First-principles data

HSE06 with spin-orbit coupling run on ZnThTeO6 (space group P-31c) finished: spin splitting at the conduction edge in HSE06 = 0.000 meV, band gap with spin-orbit coupling in HSE06 = 5.08 eV, spin splitting at the valence edge in HSE06 = 0.000 meV, Rashba coefficient of the conduction edge in HSE06 = 0.00 eV Å, Rashba coefficient of the valence edge in HSE06 = 0.00 eV Å, excess of the least direct gap over the band gap with spin-orbit coupling in HSE06 = 0.00 eV
HSE06 with spin-orbit coupling run on Ba5Sb2Te4F8 (space group Fmm2) finished: spin splitting at the conduction edge in HSE06 = 160 meV
HSE06 with spin-orbit coupling run on AgHg2Te2I (space group Cm) finished: spin splitting at the conduction edge in HSE06 = 38 meV, linear coefficient of the conduction edge's spin splitting in HSE06 = 2.14 eV Å, share of Rashba's pattern in the conduction edge's spins in HSE06 = 93 %, share of the conduction edge's spins on one axis in HSE06 = 75 %, overall share of the conduction edge's spins on one axis in HSE06 = 74 %, valley splitting of the valence edge in HSE06 = 0.000 meV
HSE06 with spin-orbit coupling run on alpha-GaPO4 finished: spin splitting at the conduction edge in HSE06 = 0.000 meV, band gap with spin-orbit coupling in HSE06 = 6.68 eV, spin splitting at the valence edge in HSE06 = 1 meV, Rashba coefficient of the conduction edge in HSE06 = 0.00 eV Å, excess of the least direct gap over the band gap with spin-orbit coupling in HSE06 = 0.11 eV, valley splitting of the valence edge in HSE06 = 1 meV; vs measured: band gap 7.1 eV